GGA-PBEsol run on chalcopyrite silver indium selenide, (110)-oriented surface, 6.4 Å thick layer finished: VBM depth below vacuum = 5.63 eV
r²SCAN run on GdCuAs2 [P4/nmm], (100)-oriented surface, 7.9 Å thick layer finished: highest spin magnetic moment among all atomic sites = 7.032 μ_B
GGA-PBE run on ordered Al0.5In1.5O3 [R3] finished: ε(0) = 13.8
revPBE+D3(BJ) run on BiSbTe3, 2D sheet finished: VBM depth below vacuum = 5.12 eV
PW91 run on CoNiGeSi [P2_1/m] finished: calculated energy band gap = 0.00 eV
GGA-PBE run on CuPt-ordered In0.5Al0.5P, (11-20)-oriented surface, 4.0 Å thick layer finished: average nearest-neighbor distance = 2.365 Å, distance between the top and bottom atomic planes of the slab = 2.658 Å, minimum distance between any two atoms = 2.307 Å
GGA-PBEsol run on TaN, (10-10) film, about 8 Å thick, with V for the outermost Ta finished: magnetization M = 0.21 μ_B/atom
GGA-PBE run on cubic perovskite barium zirconate, Fe(Zr) defect, 1 of 8 replaced finished: calculated max. energy gap near EF = 0.959 eV, calculated HOMO-LUMO gap = 0.000 eV; vs observed: undoped BaZrO3 (perovskite, Pm-3m): band gap = 5.0 eV (powder, optical spectroscopy)
GGA-PBE run on OsSbS [P2_1/c], (001)-oriented surface, 11.6 Å thick layer (remark: doubtful: it includes the strain energy of another functional's geometry) finished: surface formation energy = 1.30 J m-2
PET-OMat-S (machine-learned potential) run on ordered Sn0.5Ge0.25Si0.25 [R3m] finished: stiffness matrix element C44 = 23.67 GPa
EAM (force field) run on Cu (copper) [Fm-3m], (110)-oriented surface, 5.1 Å thick layer finished: surface formation energy = 1.47 J m-2; vs observed: Cu (Fm-3m): mean surface energy = 1.78 J/m²
GGA-PBEsol run on Li2In5Ag [I4/mmm] finished: density of states within about 0.4 eV of the Fermi energy = 0.344 states/eV per atom, Γ-point frequency of the computational cell's topmost phonon branch = 271.9 cm-1, E_mix (ref. LiAg3 and LiIn3, both Pm-3m) = -2.205 meV/atom
GGA-PBEsol run on δ-tungsten mononitride, (11-20)-oriented surface, 4.3 Å thick layer finished: surface formation energy = 2.26 J m-2
GGA-PBEsol run on rock-salt LuBi [Fm-3m], (001) surface, 15.5 Å film finished: WF = 4.06 eV
r²SCAN run on Cu2InScO4 [P-3m1] finished: lattice parameter along the a axis = 3.260 Å, unit cell dimension c = 11.46 Å, D_calc = 5.524 g/cm³, average nearest-neighbor distance = 1.904 Å, minimum distance between any two atoms = 1.816 Å
RPBE run on TiCoCuAl [P4mm] finished: density of states within about 0.2 eV of the Fermi energy = 0.759 states/eV per atom, average vF = 2.840 10⁵ m/s
GGA-PBE run on ilmenite cadmium metastannate, (11-20)-oriented surface, 8.2 Å thick layer finished: VBM depth below vacuum = 6.83 eV
PET-OMAD-S (machine-learned potential) run on Sc2GaN3 [P-3m1], (10-10)-oriented surface, 10.9 Å thick layer finished: surface formation energy = 2.81 J m-2
LDA run on ordered W0.25Mo0.75O3 [Pm], P(O) defect (site 4 of 12), 2.08% P substitution finished: calculated max. energy gap near EF = 0.419 eV, calculated HOMO-LUMO gap = 0.056 eV
PBE+D3(BJ) run on ordered W0.5Mo0.5Te2 [Pmn2_1] finished: lattice parameter along the a axis = 3.484 Å, b = 6.295 Å, unit cell dimension c = 13.39 Å, D_calc = 8.934 g/cm³, average nearest-neighbor distance = 2.737 Å, average interlayer spacing = 6.696 Å
GGA-PBE run on antifluorite potassium hexachloroplatinate [Fm-3m], (111)-oriented surface, 5.8 Å thick layer finished: electron affinity (EA) = 4.59 eV
GGA-PBEsol run on Mo (molybdenum) [Im-3m], (111)-oriented surface, 9.9 Å thick layer finished: density of states within about 0.2 eV of the Fermi energy = 0.736 states/eV per atom
GGA-PBEsol run on TiP2S6 [Fdd2], neutral Ti interstitial, 36-atom cell (remark: doubtful: the moment doesn't fit the electron count, so bands are partly filled on this k-mesh) finished: total spin magnetic moment of the cell = 2.545 μ_B, highest spin magnetic moment among all atomic sites = 1.090 μ_B
PW91 run on Ruddlesden–Popper Cs2CdCl4 [I4/mmm], (100) surface, 13.4 Å film finished: electron affinity (EA) = 3.14 eV
LDA run on 1T-TiSe2 [P-3m1], sheet, 4 layers finished: density of states within about 0.2 eV of the Fermi energy = 0.313 states/eV per atom
r2SCAN+SOC run on CaPd5 [P6/mmm], Cd(Ca) defect, 1 of 6 replaced finished: density of states within about 0.4 eV of the Fermi energy = 0.776 states/eV per atom
HSE06@PBE run on InAlPSb [Pmm2], In(Al)^{0} defect, 32 atoms/cell finished: calculated max. energy gap near EF = 0.930 eV, calculated HOMO-LUMO gap = 0.930 eV
r²SCAN run on Mn9Cu3CN2 [P-3m1] (remark: doubtful: it includes the strain energy of another functional's geometry) finished: heat of formation = -0.11 eV/atom
LDA run on 1T-hafnium disulfide [P-3m1], 2D sheet, 1-layer slab finished: calculated min. direct gap = 1.882 eV
HSE run on K2PdCl4 (potassium tetrachloropalladate(II)) [P4/mmm] finished: calculated energy band gap = 3.12 eV; vs observed: optical gap = 1.83 eV (single crystal, 8 K, optical absorption)
rVV10 run on GeGaSbTe4 [R3m], 2D sheet, 1-layer slab (remark: doubtful) finished: density of states within about 0.2 eV of the Fermi energy = 0.669 states/eV per atom
GGA-PBEsol run on B32 LiZn, Cd(Zn) defect, 1 of 16 replaced finished: density of states within about 0.4 eV of the Fermi energy = 0.323 states/eV per atom